DFT results

Al4B2N2AsP3 (P1, No. 1) by r2SCAN -> volume per atom 14.2 A^3/atom
Mn3Ge (Pm-3n) by r2SCAN (remark: doubtful) -> volume per atom 14.9 A^3/atom
Y2VIrRh2 (C2/m, No. 12) by r2SCAN -> volume per atom 17.7 A^3/atom
Ta2MoO6 (C2/m, No. 12) by r2SCAN -> volume per atom 11.8 A^3/atom
BaZn2Bi2 (I4/mmm, No. 139) by PET-OMat-S (machine-learned potential) -> volume per atom 29.3 A^3/atom
Cs2YbCl4 (I4/mmm, No. 139) by PBEsol -> volume per atom 33.7 A^3/atom
LaSi (P21/m, No. 11) by r2SCAN -> volume per atom 25.9 A^3/atom [experiment: LaSi (Pnma): volume = 25.16 Å³/atom (diffraction)]
AgCu (R-3m) by r2SCAN -> volume per atom 14.6 A^3/atom
Sr2CdAg4Ga3 (P-4m2, No. 115) by PBEsol -> volume per atom 21.9 A^3/atom
ordered Pt3Al0.75Ga0.25 (P-42m, No. 111) by PBEsol -> volume per atom 14.6 A^3/atom
GaAlPAs (P3m1, No. 156) by HSE06 -> volume per atom 21.6 A^3/atom
HfTi4W (Cmmm, No. 65) by r²SCAN-L -> volume per atom 18.0 A^3/atom
PtCu3 (I4/mmm, No. 139) by MEAM (force field) -> volume per atom 12.7 A^3/atom
Mg2Ni3As (P63/mmc, No. 194) by r2SCAN -> volume per atom 13.4 A^3/atom
CaMg2CdTe3Se (Immm) by PET-MAD-S 1.6 (machine-learned potential) -> volume per atom 27.1 A^3/atom
Sr5Nb3VO15 (P3m1) by PET-OMAD-S (machine-learned potential) -> volume per atom 12.8 A^3/atom